Crystal  Space group  Case  Method  Remark  Result  observed
YCuF2Cl2  P4mm  -  PBE+D3(BJ)  -  crystal density 4.088 g/cm^3; average nearest-neighbor distance ⟨dNN⟩ 2.303 Å; unit-cell edge length a 3.735 Å; length of lattice vector c 7.610 Å; Y-site bond length averaged over the 4 nearest neighbours 2.126 Å  -
GaSb  Cmcm  -  DFT (PBEsol)  doubtful  crystal density 7.022 g/cm^3  GaSb (zincblende, F-43m): density = 5.614 g/cm³
ZrSi6C7  I-4m2  -  DFT (PBE)  -  crystal density 3.614 g/cm^3; average nearest-neighbor distance ⟨dNN⟩ 1.925 Å; unit-cell edge length a 3.157 Å; length of lattice vector c 31.69 Å; Zr-site bond length averaged over the 4 nearest neighbours 2.146 Å  -
ordered Hf0.25Zr0.75O2  C2/c  -  DFT (PBE)  -  crystal density 7.000 g/cm^3; average nearest-neighbor distance ⟨dNN⟩ 2.071 Å; unit-cell edge length a 10.22 Å; b-axis length 10.22 Å; length of lattice vector c 7.339 Å; β angle of the conventional unit cell 134.1 deg  -
Mg3CdCu4O8  Amm2  -  DFT (PBE)  -  crystal density 4.957 g/cm^3; average nearest-neighbor distance ⟨dNN⟩ 1.997 Å; unit-cell edge length a 3.766 Å; b-axis length 8.209 Å; length of lattice vector c 12.30 Å; Cu-site bond length averaged over the 4 nearest neighbours 1.997 Å  -
TaSiC2  P63mc  -  DFT (PBE)  -  crystal density 7.777 g/cm^3; average nearest-neighbor distance ⟨dNN⟩ 1.969 Å; unit-cell edge length a 3.224 Å; length of lattice vector c 11.06 Å; Ta-site bond length averaged over the 4 nearest neighbours 2.087 Å  -
CoZrP2  P4/nmm  -  DFT (PBE)  -  crystal density 6.111 g/cm^3; average nearest-neighbor distance ⟨dNN⟩ 2.440 Å; unit-cell edge length a 3.596 Å; length of lattice vector c 8.913 Å; Co-site bond length averaged over the 8 nearest neighbours 2.391 Å  -
fcc cobalt  -  antiferromagnetic order between adjacent (001) planes  DFT (PBEsol)  -  crystal density 9.949 g/cm^3; average nearest-neighbor distance ⟨dNN⟩ 2.405 Å  Co (fcc, Fm-3m): density = 8.8 g/cm³ (298 K)
MoSSe  P-6m2  -  PBE+D3(BJ)  -  crystal density 6.206 g/cm^3; average nearest-neighbor distance ⟨dNN⟩ 2.464 Å; unit-cell edge length a 3.211 Å; length of lattice vector c 12.41 Å; Mo-site bond length averaged over the 6 nearest neighbours 2.464 Å  -
Pb3ZrHf2O9  P4/mmm  -  DFT (r2SCAN)  -  crystal density 9.517 g/cm^3; average nearest-neighbor distance ⟨dNN⟩ 2.232 Å; unit-cell edge length a 4.132 Å; length of lattice vector c 12.40 Å; Hf-site bond length averaged over the 6 nearest neighbours 2.063 Å  -
Na9Pb4  Cmcm  -  DFT (r2SCAN)  -  crystal density 4.532 g/cm^3; average nearest-neighbor distance ⟨dNN⟩ 3.203 Å; unit-cell edge length a 5.449 Å; b-axis length 9.445 Å; length of lattice vector c 29.50 Å; mean first-shell distance at the Pb site 3.258 Å  -
ZrPb3 intermetallic  I4/mmm  -  DFT (PBEsol)  -  crystal density 11.35 g/cm^3; average nearest-neighbor distance ⟨dNN⟩ 3.154 Å; unit-cell edge length a 4.461 Å; length of lattice vector c 10.48 Å; Pb-site bond length averaged over the 12 nearest neighbours 3.345 Å  -
RhCuSbAs  P3m1  -  DFT (PBEsol)  -  crystal density 8.636 g/cm^3; average nearest-neighbor distance ⟨dNN⟩ 2.557 Å; unit-cell edge length a 3.917 Å; length of lattice vector c 5.255 Å; Rh-site bond length averaged over the 8 nearest neighbours 2.597 Å  -
In4Al2B2Sb3As5  C2  -  DFT (r2SCAN)  -  crystal density 5.284 g/cm^3; average nearest-neighbor distance ⟨dNN⟩ 2.380 Å; unit-cell edge length a 8.163 Å; b-axis length 11.93 Å; length of lattice vector c 8.228 Å; β angle of the conventional unit cell 90.18 deg  -
Zn3PBi  Pmm2  -  DFT (PBEsol)  -  crystal density 6.718 g/cm^3; average nearest-neighbor distance ⟨dNN⟩ 2.508 Å; unit-cell edge length a 3.896 Å; b-axis length 4.198 Å; length of lattice vector c 6.591 Å; Bi-site bond length averaged over the 6 nearest neighbours 2.796 Å  -
FeReS4  P2/m  -  DFT (PBEsol)  -  crystal density 7.133 g/cm^3; average nearest-neighbor distance ⟨dNN⟩ 2.237 Å; unit-cell edge length a 4.716 Å; b-axis length 3.270 Å; length of lattice vector c 5.591 Å; β angle of the conventional unit cell 90.88 deg  -
ordered Hg0.5Zn0.5Se  R-3m  -  DFT (PBEsol)  -  crystal density 8.568 g/cm^3; average nearest-neighbor distance ⟨dNN⟩ 2.693 Å; unit-cell edge length a 3.860 Å; length of lattice vector c 19.10 Å; Hg-site bond length averaged over the 6 nearest neighbours 2.841 Å  -
TiNbRu2  P4/mmm  -  DFT (PBEsol)  -  crystal density 9.653 g/cm^3; average nearest-neighbor distance ⟨dNN⟩ 2.652 Å; unit-cell edge length a 3.053 Å; length of lattice vector c 6.328 Å; Nb-site bond length averaged over the 14 nearest neighbours 2.883 Å  -
La2MnSiO6  P-1  -  DFT (PBE)  not the ground state  crystal density 6.397 g/cm^3; average nearest-neighbor distance ⟨dNN⟩ 1.969 Å; unit-cell edge length a 5.475 Å; b-axis length 5.480 Å; length of lattice vector c 5.535 Å; Mn-site bond length averaged over the 6 nearest neighbours 2.145 Å  -
MnAl2O4 spinel  Fd-3m  -0.8% biaxial strain in the (001) plane  DFT (r2SCAN)  -  crystal density 4.210 g/cm^3; average nearest-neighbor distance ⟨dNN⟩ 1.926 Å; minimum distance from Al to its nearest neighbors 1.914 Å; distance from Al to its farthest first-shell neighbor 1.929 Å; out-of-plane strain normal to (001) 0.966 %  unstrained MnAl2O4 (galaxite, spinel, Fd-3m): density = 4.078 g/cm³ (298 K, X-ray diffraction)
AgLaO2 (silver lanthanum oxide)  R-3m  -  DFT-LDA  -  crystal density 7.962 g/cm^3; average nearest-neighbor distance ⟨dNN⟩ 2.438 Å; unit-cell edge length a 3.697 Å; length of lattice vector c 14.73 Å; Ag-site bond length averaged over the 6 nearest neighbours 2.517 Å  -
AuPSn2O6  Pmm2  -  DFT (PBE)  -  crystal density 6.930 g/cm^3; average nearest-neighbor distance ⟨dNN⟩ 1.984 Å; unit-cell edge length a 3.991 Å; b-axis length 8.323 Å; length of lattice vector c 4.050 Å; P-site bond length averaged over the 4 nearest neighbours 1.871 Å  -
Sc2Al2C2Sn  R3m  -  DFT (PBEsol)  -  crystal density 3.974 g/cm^3; average nearest-neighbor distance ⟨dNN⟩ 2.210 Å; unit-cell edge length a 3.534 Å; length of lattice vector c 33.22 Å; mean first-shell distance at the Sn site 2.667 Å  -
NbWSi4  F222  -  DFT (PBEsol)  -  crystal density 7.749 g/cm^3; average nearest-neighbor distance ⟨dNN⟩ 2.527 Å; unit-cell edge length a 4.665 Å; b-axis length 8.292 Å; length of lattice vector c 8.622 Å; Nb-site bond length averaged over the 14 nearest neighbours 2.821 Å  -
Na2Mg2CSe  Pmm2  -  DFT (PBEsol)  -  crystal density 2.364 g/cm^3; average nearest-neighbor distance ⟨dNN⟩ 2.455 Å; unit-cell edge length a 4.053 Å; b-axis length 4.606 Å; length of lattice vector c 6.983 Å; Se-site bond length averaged over the 3 nearest neighbours 2.600 Å  -
rhombohedral antimony triselenide  -  -  PBE+D3(BJ)  -  crystal density 6.085 g/cm^3; average nearest-neighbor distance ⟨dNN⟩ 2.836 Å; unit-cell edge length a 4.024 Å; length of lattice vector c 28.05 Å; mean first-shell distance at the Se site 2.888 Å  Sb2Se3 (Pnma): density = 5.81 g/cm³ (300 K); Sb2Se3 (R-3m): a = 4.02 Å (film, 15 nm, RHEED)
TaZr3Si3Ge  Pm  -  DFT (PBEsol)  -  crystal density 7.501 g/cm^3; average nearest-neighbor distance ⟨dNN⟩ 2.575 Å; unit-cell edge length a 5.222 Å; b-axis length 3.779 Å; length of lattice vector c 6.861 Å; β angle of the conventional unit cell 90.77 deg  -
C3Ge3Si4  Imm2  -  DFT (PBE)  -  crystal density 3.967 g/cm^3; average nearest-neighbor distance ⟨dNN⟩ 2.079 Å; unit-cell edge length a 3.416 Å; b-axis length 3.500 Å; length of lattice vector c 25.65 Å; C-site bond length averaged over the 4 nearest neighbours 1.993 Å  -
ordered Sn0.5Si0.5C2  P3m1  -  DFT (PBE)  -  crystal density 5.072 g/cm^3; average nearest-neighbor distance ⟨dNN⟩ 1.757 Å; unit-cell edge length a 2.813 Å; length of lattice vector c 18.62 Å; C-site bond length averaged over the 4 nearest neighbours 1.801 Å  -
rocksalt vanadium nitride  -  -  DFT (PBE)  -  crystal density 6.185 g/cm^3; average nearest-neighbor distance ⟨dNN⟩ 2.058 Å; unit-cell edge length a 4.116 Å; N-site bond length averaged over the 6 nearest neighbours 2.058 Å  density = 6.13 g/cm³ (298 K), a = 4.1 Å (fcc)
FeCoPdAu intermetallic  Pmmm  -  DFT (PBEsol)  -  crystal density 12.85 g/cm^3; average nearest-neighbor distance ⟨dNN⟩ 2.662 Å; unit-cell edge length a 3.733 Å; b-axis length 3.797 Å; length of lattice vector c 3.812 Å; Au-site bond length averaged over the 12 nearest neighbours 2.673 Å  -
InLiH2F2  R3m  -  PBE+D3(BJ)  -  crystal density 4.050 g/cm^3; average nearest-neighbor distance ⟨dNN⟩ 1.905 Å; unit-cell edge length a 3.905 Å; length of lattice vector c 15.07 Å; In-site bond length averaged over the 8 nearest neighbours 2.219 Å  -